Crystal  Space group  Case  expt.  Theory  Remark  Result
zinc-blende ZnS  -  -  highest zone-centre phonon 276.9 cm⁻¹ (inelastic neutron scattering at room temperature)  WC  without LO-TO splitting  maximum zone-center phonon frequency (no LO-TO splitting) 278 cm⁻¹
HfZr2Se6  Immm  -  -  MACE-MPA-0 (machine-learned potential)  -  average volume per atom 23.2 Å3/atom
TlTi5Se8  C2/m  at 3 GPa  TlTi5Se8 (C2/m) at ambient pressure: volume 21.22 Å³/atom (diffraction)  GFN1-xTB (tight binding)  doubtful: it relaxed to a cell whose proportions differ from the given one's by over 8%  average volume per atom 19.0 Å3/atom
Sr2HfTiO6  I4/m  -  -  DFT-r2SCAN  doubtful  directional harmonic mean hole mass ⟨1/mh*⟩⁻¹ 1.798 m_0
HfZr2NbO8  R-3m  -  -  DFT-PBEsol  -  average volume per atom 10.6 Å3/atom
Fe2CoMn  P4/mmm  -  -  DFT-PBEsol  doubtful  ΔHf 0.02 eV atom⁻¹
Zr3TiO6Se2  Pm  -  -  DFT (LDA)  doubtful  CBM effective mass 2.24 m_0
Hg2Zn5S6Se  R3m  -0.75% biaxial strain in the (0001) plane  -  MACE-MPA-0 (machine-learned potential)  -  E_strained − E_unstrained 0.841 meV/atom; ⟨σ∥⟩ (tension positive) -0.809 GPa
TiWO5  Amm2  +3.6% biaxial strain in the (001) plane  -  DFT-PBEsol  doubtful: the average over energy may be far from the value at the Fermi level itself, and can even change the other way  N(E) within ~0.2 eV of EF 0.091 states/eV per atom
Ca2TiTaO6  P4/mmm  on the lattice of Sr2TiTaO6  -  DFT-PBE  -  N(E) within ~0.2 eV of EF 0.226 states/eV per atom
MgNiAsCl  P-6m2  -  -  PET-OMat-S (machine-learned potential)  -  ΔHf -0.24 eV atom⁻¹
T′-La2CuO4  I4/mmm  +1.5% shear strain between [100] and [001]  -  optB88-vdW  -  E_strained − E_unstrained 0.419 meV/atom; shearing stress 0.661 GPa
InGaAlP3  Cm  +1.5% biaxial strain in the (100) plane  -  DFT-PBE  -  directional harmonic mean hole mass ⟨1/mh*⟩⁻¹ 0.220 m_0; E_strained − E_unstrained 4.622 meV/atom; ⟨σ∥⟩ (tension positive) 2.206 GPa
Ga2AlP3  C222  -  -  DFT-PBE  -  cell parameter a 5.506 angstrom; unit-cell parameter b 16.52 angstrom; cell length c 5.504 angstrom; crystal density 3.442 g/cm3; nearest-neighbor distance averaged over all atoms 2.381 angstrom
molybdenum(IV) selenide  -  two-dimensional crystal, on the lattice of MoS2  -  DFT-HSE06  -  calculated minimum direct band gap 2.457 eV
Li2VSe2  Fmm2  +2% biaxial strain in the (001) plane  -  PET-OMat-S (machine-learned potential)  -  average volume per atom 21.2 Å3/atom
NbWGeSi3  Cm  at 4 GPa  -  DFT-r2SCAN  -  calculated band gap 0.00 eV
antifluorite Mg2Ge  Fm-3m  on the lattice of Mg2Si  unstrained Mg2Ge (Fm-3m): Debye temperature 492 K (single crystal, from elastic constants)  DFT-r2SCAN  -  Voigt-Reuss-Hill Poisson ratio ν_VRH 0.164; polycrystalline longitudinal sound velocity 6.335 km s⁻¹; isotropic aggregate VS 4.017 km s⁻¹; θD from the mean sound velocity 475.1 K
scandium monosulphide  Fm-3m  on the lattice of LaS  -  DFT-PBE  -  calculated band gap 0.00 eV
ordered Sn0.5Ge0.5Se  -  two-dimensional crystal, +4.5% biaxial strain in its plane  -  DFT-HSE06  -  calculated minimum direct band gap 1.884 eV
Au4WO4  I4/mmm  -  -  DFT-r2SCAN  -  N(E) within ~0.2 eV of EF 0.443 states/eV per atom
MgPbSSe  R3m  -  -  DFT-HSE06  -  calculated minimum direct band gap 1.747 eV
zinc silicon nitride  R-3m  +1.8% shear strain between [0001] and [11-20]  -  GLLB-SC  doubtful  directional harmonic mean hole mass ⟨1/mh*⟩⁻¹ 0.769 m_0
ReMoO6  P4mm  -  -  DFT-PBEsol  doubtful  minimum optical phonon frequency ω_min at the Γ point (imaginary modes negative) 53.29 cm⁻¹
TaWRu3Co3  P4mm  -1.5% biaxial strain in the (001) plane  -  optB88-vdW  -  N(E) within ~0.2 eV of EF 0.825 states/eV per atom; E_strained − E_unstrained 7.128 meV/atom; ⟨σ∥⟩ (tension positive) -6.448 GPa
HgSnSeTe  R3m  -  -  SCAN  doubtful  mean carrier speed at the Fermi energy 8.512 10⁵ m/s
Mg3Zn4O7  R3m  -  -  MACE-MPA-0 (machine-learned potential)  -  average volume per atom 12.3 Å3/atom
NbSiC2  P3m1  P3m1 order with 38% unlike pairs  -  PET-MAD-S 1.6 (machine-learned potential)  -  ΔHf -0.05 eV atom⁻¹
Sn3Si3C2Ge4  Pmm2  +1% biaxial strain in the (100) plane  -  DFT-r2SCAN  -  cell parameter a 3.767 angstrom; unit-cell parameter b 3.916 angstrom; cell length c 16.52 angstrom; crystal density 5.145 g/cm3; nearest-neighbor distance averaged over all atoms 2.316 angstrom; minimum first-shell distance around Ge 2.368 angstrom
In5Ga3Te8  C2  +0.8% biaxial strain in the (100) plane  -  DFT-PBEsol  -  maximum first-shell bond length around indium 3.237 angstrom; strain perpendicular to the (100) plane -0.367 %
MnRu3  P4/mmm  -  -  PET-OMat-S (machine-learned potential)  -  isotropic shear modulus μ (Hill approximation) 136.2 GPa; Hill Young's modulus EH 297.2 GPa; elastic stiffness constant C11 345.9 GPa; elastic stiffness constant C12 -32.89 GPa; elastic stiffness constant C13 59.04 GPa; elastic stiffness constant C33 229.7 GPa
molybdic anhydride  -  two-dimensional crystal, -1.2% biaxial strain in its plane  -  SevenNet-0 (machine-learned potential)  -  E_strained − E_unstrained 2.292 meV/atom; average in-plane stress σ2D (+ tensile, − compressive) -1.718 N/m